Calculated properties

Q: What does PBEsol give for Ga3AlCu2O8 [R-3m]?
A: The average volume per atom is 10.1 A^3/atom.

Task: estimate the HSE06 result for Cs3PS3 [R3m].
Answer: average volume per atom 35.5 A^3/atom

Q: What does PBEsol give for Zn3SnO [Pm-3m]?
A: The average volume per atom is 15.5 A^3/atom.

Q: What does WC give for gold trifluoride (AuF3) [P6322]?
A: The average volume per atom is 14.5 A^3/atom.

Q: What does PET-MAD-S 1.6 (machine-learned potential) give for ordered ZnSe0.75S0.25 [P-43m]?
A: The average volume per atom is 21.9 A^3/atom.

Task: estimate the r2SCAN result for Cd2MgTe3 [P-3m1].
Answer: average volume per atom 27.6 A^3/atom

Task: estimate the r2SCAN-L result for Y3Ru2Au [P4/mmm].
Answer: average volume per atom 20.9 A^3/atom

Q: What does PBEsol give for Ni4PdCo [Cmmm]?
A: The average volume per atom is 11.2 A^3/atom.

Task: estimate the HISS+SOC result for Si3Ge3N8 [R-3m].
Answer: average volume per atom 8.8 A^3/atom

Q: What does PBEsol give for SrAs2 [P21/m]?
A: The average volume per atom is 24.8 A^3/atom.

As measured, unstrained GeS2 (Fdd2) has a volume of 24.82 Å³/atom (diffraction).
Q: What does r2SCAN give for germanium(IV) sulfide (GeS2) [Fdd2] (-0.8% uniaxial strain along [010])?
A: The average volume per atom is 27.7 A^3/atom.

Task: estimate the PET-OMat-S (machine-learned potential) result for AlAu5In [P4/mmm].
Answer: average volume per atom 18.9 A^3/atom

Q: What does PBEsol give for YSrB2O6 [R-3]?
A: The average volume per atom is 13.1 A^3/atom.

Q: What does HSE06 give for CdKSb [P63/mmc]?
A: The average volume per atom is 35.2 A^3/atom.

Task: estimate the r2SCAN+SOC result for Mo3AlCN [P-3m1].
Answer: average volume per atom 12.1 A^3/atom

Q: What does r2SCAN give for AlHfSi [P-62m]?
A: The average volume per atom is 16.4 A^3/atom.

Q: What does r2SCAN give for InAl2PAs2 [I-4m2] (at 1 GPa)?
A: The average volume per atom is 23.4 A^3/atom.

Task: estimate the PBEsol result for Ruddlesden-Popper Sr3Fe2O6 [I4/mmm] (remark: not the ground state).
Answer: average volume per atom 13.2 A^3/atom

Q: What does r2SCAN+rVV10+SOC give for Ga2InN2Sb [Cm]?
A: The average volume per atom is 18.7 A^3/atom.

Task: estimate the LDA result for SnSr3O4 [Amm2].
Answer: average volume per atom 16.2 A^3/atom

Task: estimate the r2SCAN result for AlZnLa [Imm2].
Answer: average volume per atom 23.0 A^3/atom

Q: What does r2SCAN give for Sn2AuCo2 [P3m1] (at 3 GPa)?
A: The average volume per atom is 16.7 A^3/atom.

Q: What does PET-OMAD-S (machine-learned potential) give for CuGePS [R3m]?
A: The average volume per atom is 18.4 A^3/atom.

Task: estimate the r2SCAN result for CdZn3Ir2Sr2 [Pm].
Answer: average volume per atom 23.2 A^3/atom